Simulation summary

Within HSE06, AgCuIn2Te4 (I-42m) ((001) biaxial strain, ε = +1%) is found to have a theoretical minimum vertical band gap of 0.675 eV, an E_strain of 1.034 meV atom⁻¹ and a mean biaxial stress (tension positive) of 0.508 GPa.
SrInSnH (P3m1) was studied in HSE06, where its theoretical minimum vertical band gap equals 1.147 eV.
Li2CaSi (F-43m) was studied in B3PW91, where its theoretical minimum vertical band gap equals 1.907 eV.
Within HSE06, ordered In0.5Al0.5P (P-4m2) is found to have a theoretical minimum vertical band gap of 2.501 eV. As measured, In0.5Al0.5P (zincblende random alloy, F-43m) has a smallest direct gap of 2.6 eV (film, low-temperature optical absorption).
Within DD-r²SCANH, YAgSn2S4 (P2/m) is found to have a theoretical minimum vertical band gap of 1.431 eV.
SrAg2PbCl6 (R-3) (-0.75% uniaxial strain along [1-100]) was studied in HSE06, where its theoretical minimum vertical band gap equals 4.885 eV, its E_strain equals 0.093 meV atom⁻¹ and its σ_uniaxial (tensile > 0) equals -0.135 GPa.
LiSrP (P-6m2) ((11-20) biaxial strain, ε = -1.2%) was studied in HSE06, where its theoretical minimum vertical band gap equals 1.776 eV, its E_strain equals 2.263 meV atom⁻¹ and its mean biaxial stress (tension positive) equals -1.384 GPa.
Ga6AlAsSb6 (Imm2) was studied in SG4, where its theoretical minimum vertical band gap equals 0.260 eV.
BiAlO3 (P4mm) (pressurized to 20 GPa) was studied in CAM-B3LYP, where its theoretical minimum vertical band gap equals 6.314 eV.
Within HSE06, GaAl4N2P3 (I-4m2) (+1.6% biaxial strain in the (001) plane, other dimensions held) is found to have a theoretical minimum vertical band gap of 0.690 eV, an E_strain of 7.018 meV atom⁻¹ and a mean biaxial stress (tension positive) of 4.324 GPa.
Within HSE06, RbH2PO3S (Cm) (on the lattice of KH2PO3S) is found to have a theoretical minimum vertical band gap of 6.201 eV.
Within r²SCAN+D3(BJ), InAl2Sb3 (Pmn21) is found to have a theoretical minimum vertical band gap of 1.120 eV.
ordered ZnS0.75Se0.25 (Pmm2) was studied in DD-RSH-CAM, where its theoretical minimum vertical band gap equals 3.554 eV.
Within HSE06, BiGaO3 (Pcca) (+2.4% uniaxial strain along [001]) is found to have a theoretical minimum vertical band gap of 3.161 eV.
Within MS1, Cs2SrSnTe4 (I-42m) (constrained to the Rb2SrSnTe4 lattice) is found to have a theoretical minimum vertical band gap of 1.692 eV.
ordered NaSn0.5Ge0.5Cl3 (R3) (-1.5% axial strain in the [1-100] direction) was studied in GLLB-SC, where its theoretical minimum vertical band gap equals 5.832 eV.
InAl2SbAs2 (Cm) was studied in HISS, where its theoretical minimum vertical band gap equals 1.866 eV.
Within PBEsol, SnSi2Ge3 (Cm) (remark: doubtful: the gap is so narrow that the bands may be crossed or inverted) is found to have a theoretical minimum vertical band gap of 0.535 eV.
Within HSE06, PbSnSSe (R3m) is found to have a theoretical minimum vertical band gap of 0.413 eV.
ordered AgGe0.5Si0.5S2 (Fmm2) was studied in PBEsol, where its theoretical minimum vertical band gap equals 0.999 eV.
Within HSE06, Mg2AsH (R-3m) (on the lattice of Mg2PH) is found to have a theoretical minimum vertical band gap of 3.286 eV.
Within DD-RSH-CAM, SbI3Br2Cl6 (P-1) is found to have a theoretical minimum vertical band gap of 3.087 eV.
diamond (C) ([110], [001] shear strain component = +4.5%) was studied in HSE06, where its theoretical minimum vertical band gap equals 6.247 eV. Experiment gives unstrained C (Fd-3m) a smallest direct gap of 7.3 eV (ultraviolet reflectance with Kramers-Kronig analysis).
Within DD-PBE0, Pb2AlNbO6 (Fm-3m) is found to have a theoretical minimum vertical band gap of 4.147 eV.